Simulation summary

With r2SCANh, we obtain for Ga$_{2}$SbP (I$\bar{4}$2d, tetragonal) a computed band gap of 1.70 eV.
With HSE06, we obtain for cubic W$_{2}$ZrO$_{8}$ (P2$_{1}$3, cubic) a computed band gap of 5.21 eV. Experimentally, it has an optical gap of 4.0 eV (at an unstated temperature).